Simulation summary

According to HSE06, rhombohedral Li2HfMoO6 (space group No. 146) (ε_biax = +1.6% in the (0001) plane) has a computed band gap Eg of 4.51 eV.
According to LDA, Fe6PtNi (space group P4/mmm) has a density of electronic states g(E) within roughly 0.2 eV on either side of the Fermi level of 1.027 states/eV per atom, a spin polarization ratio near the Fermi energy of -55.79 % and a highest spin magnetic moment among all atomic sites of 2.653 μ_B.
In the lab, Ba2LaAg5S6 (C2/m) shows a volume of 23.47 Å³/atom (diffraction). At the MACE-MPA-0 (machine-learned potential) level, monoclinic Ba2LaAg5S6 (space group No. 12) shows a volume of 24.6 A^3/atom.
According to PET-OMat-S (machine-learned potential), tetragonal AuAg2AsS4 (space group No. 111) has a ΔEf of 0.00 eV atom⁻¹.
In the lab, unstrained CeO2 (Fm-3m) shows a volume of 13.18 Å³/atom (298 K, diffraction). At the PBE level, ceria (CeO2) (space group No. 225) (uniaxial strain ∥ [110]: -2%) shows a volume of 13.6 A^3/atom.
According to PBEsol, orthorhombic ordered AlP0.25As0.75 (space group No. 25) (-2.4% (001) biaxial strain, out-of-plane dimension fixed) (remark: doubtful) has a reciprocal of the direction-averaged inverse hole effective mass of 0.274 m_0.
At the PET-OMat-S+D3(BJ) (machine-learned potential) level, Ti3SiO8 (space group C2/m) (+1% biaxial strain in the (001) plane) shows a volume of 9.9 A^3/atom.
At the PBEsol level, a 2D sheet of Hg3Ga3Se2STe3 (remark: doubtful) shows a work function φ of 4.81 eV.
According to SevenNet-l3i5 (machine-learned potential), trigonal PbSi3C3Sn (space group No. 156) (remark: doubtful: it relaxed to a cell whose proportions differ from the given one's by over 8%) has a ΔEf of 0.41 eV atom⁻¹.
According to r2SCAN, V2O5 (space group I4/mmm) (at 2.5 GPa) has a dilatation ΔV/V of -1.718 %.
At the MACE-MPA-0 (machine-learned potential) level, tetragonal SmMn2Si2 (space group No. 139) (ε_biax = -2% in the (001) plane) (remark: without LO-TO splitting) shows a top zone-centre optical mode of 354 cm-1.
Experiment gives Ta (Im-3m) a volume of 18.06 Å³/atom (diffraction). At the PBEsol level, bcc Ta shows a volume of 17.7 A^3/atom.
At the PBEsol level, AgInFe2Te4 (space group I-42m) (-0.75% biaxial strain in the (001) plane) shows a density of electronic states g(E) within roughly 0.2 eV on either side of the Fermi level of 0.895 states/eV per atom and a direction-averaged in-plane stress σip (positive for tension) of -0.305 GPa.
At the rev-vdW-DF2 level, Ge2As2Te5 (space group P-3m1) (at 1 GPa) shows a dilatation ΔV/V of -2.162 %.
At the PBE+D3(BJ) level, orthorhombic ordered W0.75Mo0.25Se2 (space group No. 25) (ε_biax = +2% in the (010) plane) shows a volume of 20.4 A^3/atom.
At the PBEsol level, tetragonal CsInCl4 (space group No. 137) (ε_biax = -2.25% in the (001) plane) shows a relative change in the (001) interplanar spacing of 0.951 %.